Simulation summary

r2SCAN+U+rVV10 predicts that CsTi(C2O4)2·5H2O (P21/m) has a bulk modulus K of 32 GPa.
DFT (r2SCAN) gives CrB-type CoTh a bulk modulus K of 104 GPa.
DFT (r2SCAN) gives Zn7Co5Mg (Imm2, orthorhombic) a bulk modulus K of 117 GPa.
DFT (r2SCAN) gives Pt2Zr2Ca (I4/mmm, tetragonal) a bulk modulus K of 114 GPa.
DFT (r2SCAN) predicts that Na2BeO2 (P21/c) has a bulk modulus K of 62 GPa.
r2SCAN+U gives MnAgO3 (P-1, triclinic) a bulk modulus K of 147 GPa.
DFT (r2SCAN) predicts that AlMnHf2 (P4/mmm, tetragonal) has a bulk modulus K of 145 GPa.
DFT (r2SCAN) predicts that Au4MgSc3 (R-3m, rhombohedral) has a bulk modulus K of 106 GPa.
DFT (r2SCAN) gives Ni3In2Sn (P6/mmm) a bulk modulus K of 122 GPa.
DFT (r2SCAN) predicts that PtSc2 (Pnma, orthorhombic) has a bulk modulus K of 97 GPa.
r2SCAN+U gives Fe2O(SO4)2 (C2/m) a bulk modulus K of 57 GPa.
DFT (r2SCAN) gives Fe2Cu2Ba3O5Se2 (I4/mmm, tetragonal) a bulk modulus K of 92 GPa.
DFT (r2SCAN) predicts that Y3MgZn4 (R-3m) has a bulk modulus K of 63 GPa.
DFT (r2SCAN) gives Tm4(Te4O10)(SO4)4 (P-1) a bulk modulus K of 29 GPa.
r2SCAN+rVV10 gives ordered Hg0.2Cd0.8Se (P3m1, trigonal) a bulk modulus K of 54 GPa.
r2SCAN+U predicts that TiMn3MgO8 (Cm, monoclinic) has a bulk modulus K of 131 GPa.
r2SCAN+rVV10 gives hexagonal LiAl2O6H6Cl a bulk modulus K of 52 GPa.
DFT (r2SCAN) gives AlNi5P (P4/mmm, tetragonal) a bulk modulus K of 206 GPa.
DFT (r2SCAN) gives NaCl-type NdN a bulk modulus K of 147 GPa. As measured, it has a bulk modulus of 146 GPa (high-pressure powder X-ray diffraction).
r2SCAN+rVV10 predicts that BiAgP2S6 (P-1, triclinic) has a bulk modulus K of 28 GPa.
DFT (r2SCAN) predicts that Al2Ta3Si4 (C2, monoclinic) has a bulk modulus K of 177 GPa.
DFT (r2SCAN) gives Mg2Ca7N6 (C2/m, monoclinic) a bulk modulus K of 81 GPa.
r2SCAN+rVV10 predicts that Bi5CsS8 (C2/m, monoclinic) has a bulk modulus K of 35 GPa.
DFT (r2SCAN) predicts that TiMnCoPt (Pmmm) has a bulk modulus K of 163 GPa.
DFT (r2SCAN) predicts that HfRu3Ga2 (P-3m1) has a bulk modulus K of 220 GPa.
r2SCAN+rVV10 gives MgCaBaAs2 (Cmc21, orthorhombic) a bulk modulus K of 45 GPa.
DFT (r2SCAN) predicts that Pd6TiLa (P4/mmm, tetragonal) has a bulk modulus K of 147 GPa.
r2SCAN+rVV10 predicts that C15H14O3 (Pc, monoclinic) has a bulk modulus K of 15 GPa.
r2SCAN+rVV10 predicts that In2Bi4S9 (P-3c1, trigonal) has a bulk modulus K of 73 GPa.
DFT (r2SCAN) predicts that Ag3YSe3 (R-3, rhombohedral) has a bulk modulus K of 46 GPa.
DFT (r2SCAN) predicts that Ru2MnCr (Amm2, orthorhombic) has a bulk modulus K of 182 GPa.
DFT (r2SCAN) gives Au2CaF8 (I422, tetragonal) a bulk modulus K of 40 GPa.